Simulation summary

Crystal & Space group & Case & Theory & Remark & Result & expt. \\
\hline
zinc-blende GaAs & F-43m & at 2 GPa & PBEsol on HSE06 bands with spin–orbit coupling & - & electron mobility averaged over all directions at room temperature 8115 cm2/V·s; direction-averaged hole drift mobility at room temperature 446.5 cm2/V·s & GaAs (cubic, F-43m) at ambient pressure: electron mobility = 8500 cm²/(V s) (300 K); GaAs (zincblende, F-43m) at ambient pressure: hole mobility = 400 cm²/(V s) (300 K, pure) \\
alpha-NaFeO2-type potassium bismuth sulfide & - & - & PBEsol & - & calculated lowest direct band-gap energy E_dir 1.713 eV & KBiS2 (alloy, Fm-3m): band gap = 1.23 eV (diffuse reflectance) \\
antifluorite Li2S & Fm-3m & - & LDA+SOC & - & conduction-band effective mass 0.38 m₀ & - \\
lanthanum gallate & R-3c, rhombohedral & with the lattice vectors of LaAlO3 & HSE06@PBE & - & calculated band gap 6.4 eV & unstrained LaGaO3 (orthorhombic perovskite, Pnma): band gap = 4.4 eV \\
VAs & P63/mmc & on the lattice of VP & PBE & - & electronic density of states near the Fermi level (within about 0.2 eV) 0.596 states/eV per atom; avg. Fermi velocity vF 2.464 10⁵ m/s & - \\
Pt2GeSi & P4/mmm, tetragonal & - & PBEsol & - & enthalpy of formation -0.3 eV atom⁻¹ & - \\
cubic Laves phase ZrMo2 & - & - & PET-OMat-S (machine-learned potential) & - & minimum optical phonon frequency ω_min at the Γ point (imaginary modes negative) 164.8 cm-1 & - \\
cubic perovskite barium ruthenate & Pm-3m, cubic & - & PBEsol & - & mean atomic volume 13 A^3/atom & BaRuO3 (R-3m): volume = 13.78 Å³/atom (diffraction) \\
Ga2BAs2Sb & I-4m2, tetragonal & - & PBEsol & - & mean atomic volume 21 A^3/atom & - \\
calcium hexaboride & Pm-3m, cubic & - & PBEsol & - & Voigt–Reuss–Hill shear modulus 84.16 GPa; polycrystalline Young's modulus (Hill) 213.4 GPa; elastic modulus C11 440.4 GPa; elastic modulus C12 9.61 GPa; elastic modulus C44 39.40 GPa; Poisson's ratio νH in the Hill approximation 0.268 & Young's modulus = 451.11 GPa (293 K) \\
B2NP & P-4m2 & -0.5% biaxial strain in the (001) plane & PBEsol & - & mh* (harmonic average over directions) 0.294 m₀; Voigt–Reuss–Hill shear modulus 215.3 GPa; polycrystalline Young's modulus (Hill) 498.9 GPa; elastic modulus C11 538.6 GPa; elastic modulus C12 55.02 GPa & - \\
VCr3 & Fm-3m, cubic & - & PBEsol & doubtful & ΔH_mix from the Im-3m end members V and Cr -68.71 meV/atom & - \\
MgZn2Se3 & I-4m2 & - & PBEsol & - & mh* (harmonic average over directions) 0.301 m₀; Voigt–Reuss–Hill shear modulus 22.56 GPa; polycrystalline Young's modulus (Hill) 59.97 GPa; elastic modulus C11 96.68 GPa; elastic modulus C12 29.05 GPa & - \\
fluorite-type LuH2 & Fm-3m & +0.75% biaxial strain in the (001) plane & vdW-DF-cx & - & electronic density of states near the Fermi level (within about 0.2 eV) 0.192 states/eV per atom; avg. Fermi velocity vF 7.211 10⁵ m/s; strain-induced change in total energy 0.575 meV/atom; ⟨σ∥⟩ (tension positive) 1.198 GPa & - \\
α-titanium & - & - & PET-OMAD-S (machine-learned potential) & - & Voigt–Reuss–Hill shear modulus 47.73 GPa; polycrystalline Young's modulus (Hill) 124.9 GPa; elastic modulus C11 174.6 GPa; elastic modulus C12 79.08 GPa; elastic modulus C13 68.98 GPa; elastic modulus C33 195.8 GPa & shear modulus = 42 GPa (α (hcp), polycrystal, 298 K), Young's modulus = 116 GPa (hcp), C11 = 162.4 GPa (single crystal, 300 K), C12 = 92 GPa (hcp, single crystal, 298 K), C13 = 69 GPa (hcp, single crystal, 298 K), C33 = 180.7 GPa (α, hexagonal close-packed, single crystal, 298 K, adiabatic) \\
zinc-blende boron phosphide & F-43m, cubic & - & GW (G₀W₀@PBE) & - & calculated lowest direct band-gap energy E_dir 4.294 eV & BP (F-43m): smallest direct gap = 4.25 eV (film, photo- and electroreflectance) \\
AlBPSb & P3m1, trigonal & - & PBEsol & - & theoretical density 4.107 g/cm³; average nearest-neighbor distance 2.153 Å; a 3.748 Å; unit-cell parameter c 6.333 Å; average Al-site bond length (3 nearest neighbors) 2.336 Å & - \\
rock-salt NaF & Fm-3m & at 1.5 GPa & PBE & - & mh* (harmonic average over directions) 2.361 m₀ & - \\
antifluorite rubidium telluride & Fm-3m, cubic & - & r²SCAN & - & conduction-band effective mass 0.32 m₀ & - \\
3C-silicon carbide & - & uniaxial strain ε = +1% along [110] & PBEsol & - & mean atomic volume 10 A^3/atom & unstrained SiC (F-43m): volume = 10.35 Å³/atom (diffraction) \\
Ga3InN & Pm-3m, cubic & - & PBEsol & - & theoretical density 6.710 g/cm³; average nearest-neighbor distance 2.368 Å; a 4.373 Å; average Ga-site bond length (2 nearest neighbors) 2.187 Å & - \\
wurtzite zinc sulfide & P6_3mc, hexagonal & at 8 GPa & WC & - & calculated lowest direct band-gap energy E_dir 2.510 eV & ZnS (2H, P63mc) at ambient pressure: band gap = 3.91 eV (2 K, gap at Gamma) \\
body-centered cubic sodium & - & - & PBE & - & mean atomic volume 36 A^3/atom & volume = 37.98 Å³/atom (78 K, diffraction) \\
Sc2InN3 & P-3m1 & - & optB88-vdW & - & enthalpy of formation -1.6 eV atom⁻¹ & - \\